Computed values

[HSEsol] stannite-type Cu2HgSiTe4: computed smallest direct band-gap energy Eg,dir = 0.90 eV, ρ_calc = 6.61 g cm⁻³, decomposition energy ΔEd (compound minus competing phases) = -20 meV per atom; vs measured: density 6.551 g/cm³ (stannite, 300 K, X-ray)
[r²SCAN with spin-orbit coupling] cubic perovskite rubidium lead fluoride in Pm-3m, No. 221: r²SCAN spin-splitting energy ΔE at the VBM = 0.000 meV, Rashba spin-orbit coupling strength at the top of the valence band in r2SCAN = 0.00 eV Å, CBM spin splitting (r2SCAN) = 0.000 meV, CBM Rashba splitting parameter calculated with r²SCAN = 0.00 eV Å, valence-band-edge valley splitting calculated with r²SCAN = 0.000 meV
[r2SCAN meta-GGA] CaReO3 in Cmcm, No. 63: volume = 13.8 A^3/atom
[r2SCAN meta-GGA] Hf4MoAs3 in I4/mcm, No. 140: magnetic moment = 0.00 Bohr magnetons per atom
[r²SCAN+rVV10] Ti2Be in P4/mmm, No. 123: ρ_calc = 3.90 g cm⁻³, cohesive energy (E_coh) = 4.38 eV atom⁻¹, electronic density of states at the Fermi level N(EF) = 0.349 per eV per atom
[r2SCAN meta-GGA] TiCoAuAl in F-43m, No. 216: highest magnetic moment on any atom = 1.68 μ_B, volume magnetization μ0M = 0.00 T, absolute DOS spin polarization at EF = 0.0 %, energy of the lowest non-ferromagnetic order relative to the ferromagnetic state = -47 meV per magnetic atom
[r2SCAN meta-GGA] NaEuAsS4 in Ama2, No. 40: ρ_calc = 3.73 g cm⁻³, decomposition energy ΔEd (compound minus competing phases) = 11 meV per atom, cohesive energy (E_coh) = 3.69 eV atom⁻¹
[DFT (PBE)] Y2WOs3 in P6_3/mmc, No. 194: ΔEf = -0.26 eV atom⁻¹
[r²SCAN linear response] KNiCoF6 in P2/m, No. 10: width of the magnon spectrum calculated by linear response = 128 meV, linear-response Curie–Weiss temperature ΘCW = -384 K, spin-wave velocity (linear response) = 30.0 km s⁻¹
[DD-RSH-CAM with spin-orbit coupling] CsLiGa2Br6 in R3, No. 146: computed DD-RSH-CAM minimum direct gap minus fundamental gap = 0.07 eV
[r2SCAN meta-GGA] ScAlGe in Cmcm, No. 63: volume = 17.9 A^3/atom
[r2SCAN meta-GGA] Rh3PtBi2Sb2 in Pm, no spin: volume = 20.5 A^3/atom
[r2SCAN meta-GGA] UPtGa in P-62m, No. 189: ΔEf = -0.85 eV atom⁻¹
[r2SCAN meta-GGA] montroydite (mercury(II) oxide): volume = 16.7 A^3/atom; vs measured: volume 16.07 Å³/atom (diffraction)
[r2SCAN meta-GGA] CuFeF6 in P312, No. 149: highest magnetic moment on any atom = 3.84 μ_B, volume magnetization μ0M = 0.40 T, energy of the lowest non-ferromagnetic order relative to the ferromagnetic state = 71 meV per magnetic atom
[PBEsol+DMFT at 600 K with U = 7.1 eV and no U on the anions] layered Li2MnO3, u: 7.1, double counting: following, kelvin: 600: magnetic-ion contribution to the states at the poorer edge of the DMFT gap (0 if there is no gap or a wide band sets it) = 54 %
[r²SCAN+U] Cr2O5 (dichromium pentoxide) in C2/m, No. 12: computed E_gap = 1.61 eV
[r2SCAN meta-GGA] FeGeN2 in Pna2_1, No. 33: highest magnetic moment on any atom = 3.09 μ_B, volume magnetization μ0M = 0.00 T, energy of the lowest non-ferromagnetic order relative to the ferromagnetic state = -124 meV per magnetic atom
[r2SCAN meta-GGA] Ag2RaGeTe4 in I222, No. 23: magnetic moment = 0.00 Bohr magnetons per atom
[r²SCAN+U+rVV10] Zn2CoMnO4 in Pc, No. 7: volume = 12.1 A^3/atom
[DFT (PBE)] CdB2S6 in P21/c: volume = 20.1 A^3/atom
[r²SCAN+U] SrFe2O4 in Pmna, No. 53: highest magnetic moment on any atom = 3.64 μ_B, volume magnetization μ0M = 0.00 T, energy of the lowest non-ferromagnetic order relative to the ferromagnetic state = -295 meV per magnetic atom
[r2SCAN meta-GGA] CeGd2NpO6 in Pm: ρ_calc = 8.78 g cm⁻³, decomposition energy ΔEd (compound minus competing phases) = 36 meV per atom, cohesive energy (E_coh) = 6.93 eV atom⁻¹
[r2SCAN meta-GGA] alpha-copper indium diselenide: ρ_calc = 5.68 g cm⁻³, decomposition energy ΔEd (compound minus competing phases) = -45 meV per atom, cohesive energy (E_coh) = 3.40 eV atom⁻¹, electronic density of states at the Fermi level N(EF) = 0.00 per eV per atom; vs measured: density 5.77 g/cm³ (chalcopyrite), cohesive energy 3.239 eV per atom (heat of atomization)
[r2SCAN meta-GGA] SrRh6As4 in I4mm: magnetic moment = 0.00 Bohr magnetons per atom
[r2SCAN meta-GGA] BaAg2(CN)4 in I4/mmm, No. 139: ρ_calc = 3.42 g cm⁻³, decomposition energy ΔEd (compound minus competing phases) = 313 meV per atom, cohesive energy (E_coh) = 5.25 eV atom⁻¹
[DFT (PBE)] monoclinic TiO in C2/m: shear elastic modulus = 107 GPa, tensile modulus = 271 GPa
[r²SCAN+rVV10] ordered AgTe0.5S1.5 in P-1, No. 2: volume = 20.6 A^3/atom; vs measured: AgTe0.5S1.5 (Cc): volume 22.90 Å³/atom (diffraction)
[r²SCAN+U] HeCo2F6 in C2, No. 5: ρ_calc = 3.55 g cm⁻³, decomposition energy ΔEd (compound minus competing phases) = 21 meV per atom
[DFT (PBE)] W2Ni3Si in R-3m, No. 166: ρ_calc = 12.88 g cm⁻³, decomposition energy ΔEd (compound minus competing phases) = -5 meV per atom, cohesive energy (E_coh) = 6.24 eV atom⁻¹, electronic density of states at the Fermi level N(EF) = 0.95 per eV per atom
[r²SCAN+rVV10] SeS (selenium monosulfide) in C2, No. 5: volume = 25.8 A^3/atom
[r²SCAN+rVV10] RbRh2Te2 in I4/mmm, No. 139: ΔEf = -0.52 eV atom⁻¹